DFT results

## IrCuAl$_{2}$(10$\bar{1}$0) slab (space group P6$_{3}$mc, hexagonal), 10.8 Å thin film
revPBE results
work function φ: 3.71 eV

## MgFe$_{2}$O$_{3}$, (001) thin film, film thickness ~13 Å
PBE+D2 results
work function φ: 3.18 eV

## marcasite FeTe$_{2}$(001) slab (space group Pnnm, orthorhombic), 5.8 Å thin film
vdW-DF-cx results
remark: doubtful
work function φ: 4.63 eV

## Cr3GeN (space group P-421m), (100) surface, 10.6 Å film
GGA-PBEsol results
remark: doubtful
work function φ: 3.85 eV

## fcc Cu(111) slab, 10.3 Å thin film
GGA-PBEsol results
work function φ: 4.93 eV
experiment: work function 4.76 eV ((111) face, photoelectric)

## ScInN$_{2}$(10$\bar{1}$0) slab (space group R$\bar{3}$m, rhombohedral), 5.6 Å thin film
PW91 results
work function φ: 4.58 eV

## Co$_{2}$Cu$_{3}$(001) slab (space group Immm, orthorhombic), 6.3 Å thin film
LDA results
work function φ: 4.02 eV

## face-centered cubic Mg(311) slab, 5.4 Å thin film
r2SCAN+D4 results
work function φ: 3.76 eV
experiment: Mg (P63/mmc): work function 3.66 eV

## FeB-type HfSi(100) slab, 13.7 Å thin film
GGA-PBEsol results
work function φ: 2.85 eV

## HfZrSe$_{2}$Te$_{2}$ (space group Pm, monoclinic), 2D form, 1-layer
PBE+D3(BJ) results
work function φ: 4.80 eV

## HfO$_{2}$, neutral vacant Hf site in a sheet, 36 atoms per supercell
GGA-PBE results
work function φ: 7.98 eV

## Ag2CeYSe4 (space group C2/m), (100) surface, 12.3 Å film
GGA-PBEsol results
work function φ: 3.81 eV

## NaLi6Sc (space group R-3m), (10-10) surface, 7.2 Å film
GGA-PBEsol results
work function φ: 2.78 eV

## YAuPb(110) slab (space group F$\bar{4}$3m, cubic), 7.1 Å thin film
GGA-PBE results
work function φ: 3.72 eV

## hcp Ir(10$\bar{1}$0) slab (space group P6$_{3}$/mmc, hexagonal), 9.5 Å thin film
r2SCAN+rVV10 results
work function φ: 5.66 eV
experiment: Ir (phase not stated): work function 5.4 eV (Richardson work function, thermionic emission)

## Ti2SiGe (space group P-6m2), (11-20) surface, 7.0 Å film
LDA results
work function φ: 3.70 eV